Compound  Space group  System  experiment  Method  Remark  Result
ReO3-type WO₃  -  -2% uniaxial strain along [110]  -  vdW-DF-C09  without LO-TO splitting  highest zone-center phonon 629 cm⁻¹
ZrO₂  Pbcn  -  ZrO2 (P21/c): volume = 11.73 Å³/atom (298 K, diffraction)  rigid-ion Morse (force field)  -  volume 12.6 Å³ per atom
Fe₂AlB₂  Cmmm  -  net moment = 0.48 μB/atom (at 2 K, by magnetometry, on a single crystal)  PBEsol  -  magnetic moment 0.47 μB per atom
alpha-PbO2-type TiO₂  -  -0.5% uniaxial strain along [001]  unstrained TiO2 (rutile, P42/mnm): highest zone-centre phonon = 826 cm⁻¹ (B2g, highest Raman-active mode)  PBEsol  without LO-TO splitting  highest zone-center phonon 807 cm⁻¹
CoSb₆Te₂  P6̄2m  -  -  PBEsol  -  volume 26.4 Å³ per atom
MnFe₃  C2/m  -  -  LDA  -  lattice constant a 7.954 Å; lattice constant b 2.396 Å; lattice constant c 4.151 Å; density 9.485 g/cm³; mean distance to the nearest neighbour 2.392 Å; β of the conventional cell 100.0 °
BPO₄  I222  +1.5% uniaxial strain along [100]  unstrained BPO4 (high-cristobalite type, I-4): density = 2.76 g/cm³ (flotation)  PBE+D3(BJ)  -  lattice constant a 4.290 Å; lattice constant b 4.688 Å; lattice constant c 7.073 Å; density 2.470 g/cm³; mean distance to the nearest neighbour 1.526 Å; shortest distance from B to its first shell of neighbours 1.516 Å
Sr₂CrSO₆  I4/m  -  -  PBE+U  -  largest spin moment on one atom 3.700 μB
ordered InTe₀.₅S₀.₅  Cm  -  -  PBEsol  -  density 5.832 g/cm³; mean distance to the nearest neighbour 2.796 Å
In₂GaPAs₂  Cm  +2% biaxial strain in the (001) plane, other dimensions held  -  LDA  doubtful: the gap is so narrow that the bands may be crossed or inverted  computed band gap 0.02 eV
SnWO₅  Pm  -1.5% biaxial strain in the (001) plane  -  HSE06@PBE  -  computed band gap 2.30 eV
SnSi₅  P3m1  on the lattice of GeSi5  -  r2SCAN  -  density of states within about 0.2 eV of the Fermi level 0.059 states/eV per atom; shear modulus (Hill average) 55.47 GPa; Young's modulus (Hill average) 143.6 GPa; elastic constant C11 193.4 GPa; elastic constant C12 82.36 GPa; elastic constant C13 68.44 GPa
TiGeSi2O8  Immm  -1% biaxial strain in the (100) plane  -  r2SCAN  -  electron effective mass 1.15 electron masses
NaBiNb2O6  P4/mmm  at 10 GPa  -  PBE  -  volume 12.5 Å³ per atom
ordered Ta₀.₅Nb₀.₅CrAlC  P3m1  -  -  AM05  doubtful: it includes the strain energy of another functional's geometry  formation energy -0.34 eV per atom
ordered AlP₀.₅As₀.₅  R3m  -  -  PET-OMat-S (machine-learned potential)  -  shear modulus (Hill average) 42.73 GPa; Young's modulus (Hill average) 107.4 GPa; elastic constant C11 138.1 GPa; elastic constant C12 45.57 GPa; elastic constant C13 36.98 GPa; elastic constant C33 147.8 GPa